According to DFT (PBEsol), a neutral V(Si) center (next to 1 Ge and 3 Si) in GeSi3 (Cmcm) (32-atom cell, Si-rich growth conditions) (remark: doubtful) has a ΔEf of 3.1 eV.
According to DFT (PBEsol), sudburyite (PdSb) (P63/mmc) has a lattice parameter a of 4.086 angstrom and a cell parameter along the c axis of 5.580 angstrom. Measurements on PdSb (P63/mmc) find a = 4.077, c = 5.593 Å (powder XRD).
According to DFT (PBE), Mn substituting for Ti in rock-salt TiN (Fm-3m) (1 in 16) has a density of states within about 0.4 eV of the Fermi energy of 0.439 states/eV per atom, a spin polarisation of the electronic states near the Fermi level of 10.47 %, a total spin moment per cell of 3.973 Bohr magnetons and a largest on-site spin moment of 3.598 Bohr magnetons.
According to DFT-LDA, a neutral V(Cd) center in wurtzite CdS (P63mc) (36-atom supercell) (remark: doubtful: the moment doesn't fit the electron count, so bands are partly filled on this k-mesh) has a total spin moment per cell of 1.238 Bohr magnetons and a largest on-site spin moment of 0.255 Bohr magnetons.
According to DFT (PBEsol), the (11-20) surface of ScGaAlN3 (P3m1) (9.7 Å film) has a surface energy per unit area of 1.6 J/m^2.
According to DFT (PBE), the (101) surface of beta-MoGe2 (I4/mmm) (15.5 Å film) has a mean nearest-neighbour (NN) spacing of 2.667 angstrom, a film thickness measured between the outermost atomic centers of 14.34 angstrom and a minimum interatomic distance of 2.630 angstrom.
According to PET-OMat-S (machine-learned potential), a (11-20)-oriented surface of AlCu intermetallic (R-3m) (film 8.3 angstroms in thickness) has a surface energy per unit area of 1.2 J/m^2.
At the r2SCAN meta-GGA level, Sn2GeSi(110) (C2/m) (film thickness: 18.3 Å, termination: H) shows a calculated direct gap Eg,dir of 0.595 eV.